r2SCAN gives NaCa₂Ga₄ (Immm) a volume of 23.7 Å³ per atom.

r2SCAN+D3(BJ) gives C₃₀H₁₂O₄ (P1̄) (at 6 GPa) a volume of 7.8 Å³ per atom. When C30H12O4 (P-1) at ambient pressure is measured, the volume is 9.64 Å³/atom (100 K, diffraction).

r2SCAN gives Li₂Ge₄O₉ (Pca2₁) a volume of 11.4 Å³ per atom. In the lab, it shows a volume of 11.36 Å³/atom (150 K, diffraction).

OFR2 gives SbInO₃ (Cm) a volume of 15.7 Å³ per atom.

MEAM (force field) gives Co₇Pd (P6̄m2) a volume of 11.8 Å³ per atom.

PET-OMat-S (machine-learned potential) predicts that CoPt4Zn (P4/mmm) has a volume of 14.6 Å³ per atom.

SevenNet-0 (machine-learned potential) predicts that SrP (C2/m) has a volume of 31.2 Å³ per atom. Experiment gives SrP (P-62m) a volume of 28.14 Å³/atom (diffraction).

PBEsol predicts that BaSrCuAsO (Pm) (Pm order with 57% unlike pairs) has a volume of 22.2 Å³ per atom.

HSE06 predicts that TiV5C4 (P4/m) has a volume of 9.2 Å³ per atom.

PBEsol predicts that CrRuP (Pnma) has a volume of 12.7 Å³ per atom.

PBEsol gives Li₂RhGa (F4̄3m) (-2.4% biaxial strain in the (001) plane) a volume of 12.9 Å³ per atom. As measured, unstrained Li2RhGa (F-43m) has a volume of 13.72 Å³/atom (diffraction).

HSE06 gives Ru7Co (Fm-3m) a volume of 12.9 Å³ per atom.

PBEsol gives Ta₄Os₂NiPdSn₄ (I4̄) a volume of 19.1 Å³ per atom.

MACE-MPA-0 (machine-learned potential) predicts that tetragonal SrCuO₂ (-2.4% biaxial strain in the (100) plane) has a volume of 13.2 Å³ per atom.

PBEsol predicts that Sc₂TeSe (P4/mmm) has a volume of 22.2 Å³ per atom.

PET-MAD-S 1.6 (machine-learned potential) predicts that In₃GaAs₄ (Amm2) (+4.5% biaxial strain in the (001) plane) has a volume of 29.6 Å³ per atom.

r2SCAN gives YPd₂ (Fd3̄m) (remark: doubtful: two programs disagree under PBEsol) a volume of 18.7 Å³ per atom.

rev-vdW-DF2 gives Sn₄S₅Se₂Te (P3m1) (-1.5% uniaxial strain along [11-20]) a volume of 24.7 Å³ per atom.

PET-MAD-S 1.6 (machine-learned potential) gives HgSnSTe (P4/mmm) a volume of 27.0 Å³ per atom.

PBEsol predicts that wolframite indium tantalate (P2/c) (+1% biaxial strain in the (010) plane) has a volume of 12.2 Å³ per atom. When unstrained InTaO4 (P2/c) is measured, the volume is 11.98 Å³/atom (diffraction).

PBEsol gives PuRh₂Si₂ (I4/mmm) (+2% biaxial strain in the (100) plane) (remark: not the ground state) a volume of 16.4 Å³ per atom.

rVV10 predicts that C₄H₅BrN₂O (P1̄) (at 4 GPa) has a volume of 9.1 Å³ per atom. When C4H5BrN2O (P-1) at ambient pressure is measured, the volume is 11.53 Å³/atom (293 K, diffraction).

r2SCAN+D3(BJ) predicts that C₁₀H₈Cl₂AgI₂N₂ (P1̄) has a volume of 13.7 Å³ per atom.

PBEsol gives Mo₄Ir (I4/m) a volume of 15.1 Å³ per atom.